Measurements on ZrAl3 (I4/mmm) find a = 4.013, c = 17.32 Å (D0_23 type). We ran vdW-DF3-opt2 on D023 ZrAl3 in I4/mmm and found that its lattice parameter along the a axis is 4.000 Å and its c is 17.264 Å.

When PbB4O7 (Pmn21) is measured, a = 10.86, b = 4.463, c = 4.251 Å (293 K, diffraction, on the paper's own axes). When PbB₄O₇ (lead tetraborate) in Pmn2₁, #31 is calculated with revTPSS, the lattice parameter along the a axis is 10.865 Å, the b lattice parameter is 4.468 Å and the c is 4.255 Å.

Measurements on FeSO4·H2O (C2/c) find a = 7.086, b = 7.554, c = 7.78 Å (monoclinic kieserite type (alpha), single crystal, 293 K, C2/c setting, single-crystal XRD, on the paper's own axes). We ran r2SCAN+rVV10 on kieserite-type FeSO₄·H₂O and found that its lattice parameter along the a axis is 6.997 Å, its b lattice parameter is 7.543 Å, its c is 7.518 Å and its crystallographic angle β is 116.37 °.

As measured, BaBr2 (Pnma) has a = 8.276, b = 4.956, c = 9.919 Å (diffraction, on the paper's own axes). We ran RPBE on orthorhombic barium bromide and found that its lattice parameter along the a axis is 8.532 Å, its b lattice parameter is 5.276 Å and its c is 10.440 Å.

Experiment gives Cs2SnBr6 (Fm-3m) a = 10.8 Å. When vacancy-ordered double perovskite cesium tin(IV) bromide is calculated with optB88-vdW, the lattice parameter along the a axis is 10.838 Å.

When ZnSiN2 (Pna21) is measured, a = 5.246, b = 6.28, c = 5.022 Å (powder XRD, on the paper's own axes). When orthorhombic zinc silicon nitride in Pna2₁, #33 is calculated with PBEsol, the lattice parameter along the a axis is 5.239 Å, the b lattice parameter is 6.237 Å and the c is 5.026 Å.

Experimentally, AlMn2V (Fm-3m) has a = 5.909 Å (L2_1 Heusler, polycrystal, 298 K, as-cast, partial atomic disorder, X-ray diffraction). When Heusler AlMn₂V in Fm3̄m, #225 is calculated with RPBE, the lattice parameter along the a axis is 5.863 Å.

As measured, AlN (F-43m) has a = 4.37 Å (zincblende). When AlN (aluminum nitride) in F4̄3m, #216 is calculated with r2SCAN+D3, the lattice parameter along the a axis is 4.356 Å.